crystal  symmetry  system  observed  method  remark  result
Cs2RbKF4  P2/m  -  -  HSE06  without LO-TO splitting  highest zone-center phonon 240 cm-1
ZrNbCGa  P-3m1  -  -  r2SCAN+D3(BJ)-ATM  -  formation energy -0.7 eV/atom
Fe2Co3Ni  C2/m  -  -  PET-OMat-S (machine-learned potential)  -  bulk modulus 181 GPa
Au5Sn  R32  at 10 GPa  -  HSE06  without LO-TO splitting  highest zone-center phonon 158 cm-1
Na2ZnSnCl6  R3  -  -  PBEsol  -  hole mass (harmonic mean over directions) 1.261 m_e; shear modulus (Hill average) 9.23 GPa; Young's modulus (Hill average) 25.17 GPa; elastic constant C11 45.07 GPa; elastic constant C12 24.73 GPa
Zr2TaN3  Immm  -  -  MACE-MPA-0 (machine-learned potential)  -  bulk modulus 286 GPa
Nb2Mo4IrAl  Pm  -  -  HSE06  -  density of states within about 0.2 eV of the Fermi level 0.851 states/eV per atom
Sr2MgBi2  Cmc21  -  -  PET-MAD-S 1.6 (machine-learned potential)  -  bulk modulus 27 GPa
Al2CO  I-42d  -  -  r2SCAN+D3(BJ)  -  formation energy -1.4 eV/atom
Zn2GeSe4  I-42m  -  -  r²SCAN  -  volume 25 Å³/atom
Sc3Ir2Cu  P4/mmm  -  -  HSE06  -  calculated band gap 0.0 eV
CrAl4  Im-3m  -  -  LDA  -  Poisson's ratio (Hill average) 0.200; longitudinal speed of sound in a polycrystal 7.980 km/s; transverse speed of sound in a polycrystal 4.888 km/s; elastic Debye temperature 620.2 K
rutile MoO2  -  -  -  PBEsol+DMFT  -  largest lasting moment of a d shell in the paramagnet 1.629 μB; largest instantaneous moment of a d shell 2.120 μB
SrSi2  P6_3mc  -  -  PET-MAD-S 1.6 (machine-learned potential)  without LO-TO splitting  highest zone-center phonon 408 cm-1
SrCaZn  P4/nmm  -  -  r²SCAN  -  volume 35 Å³/atom
Sr2InTaO6  C2/m  -  Sr2InTaO6 (P21/c): band gap = 3.84 eV (powder, diffuse reflectance)  AM05  -  calculated smallest direct gap 3.967 eV